DFT results

1. Co₄Nb₂TaTi (Amm2, no. 38), uniaxial [001] strain of -1.6%: GGA-PBEsol volume 13.3 Å³ per atom
2. Zr₂SnSrO₆ (Pmm2, no. 25): MACE-MPA-0 (machine-learned potential) volume 15.0 Å³ per atom
3. ordered AlSe₀.₇₅S₀.₂₅ (R3m, no. 160): PET-OMat-S+D3(BJ) (machine-learned potential) volume 23.7 Å³ per atom
4. FeB (Cmcm): PET-OMat-S (machine-learned potential) volume 8.0 Å³ per atom; vs lab value: FeB (Pnma): volume 8.23 Å³/atom (300 K, diffraction)
5. Zn₂CdMg₃Te₆ (P3m1, no. 156): r²SCAN volume 32.3 Å³ per atom
6. Zn₄CuRe₃ (Im3̄m, no. 229): GGA-PBE volume 14.0 Å³ per atom
7. Al₂Ti₅C₃ (R3̄m, no. 166), +3% (0001) biaxial strain: PET-MAD-S 1.6 (machine-learned potential) volume 13.8 Å³ per atom
8. Zr₂TiPb₃O₉ (Cmmm, no. 65), at a pressure of 6 GPa: PET-OMAD-S (machine-learned potential) volume 13.1 Å³ per atom
9. Ga2STe2 (R3m): LDA volume 23.2 Å³ per atom
10. beta-In₂Se₃: PBE+D3(BJ) volume 25.0 Å³ per atom; vs lab value: volume 27.85 Å³/atom (diffraction)
11. TiTa₂C₃ (I4/mmm, no. 139): PET-OMat-S (machine-learned potential) volume 10.9 Å³ per atom
12. InLa₃C (Pm3̄m, no. 221): GGA-PBEsol volume 27.6 Å³ per atom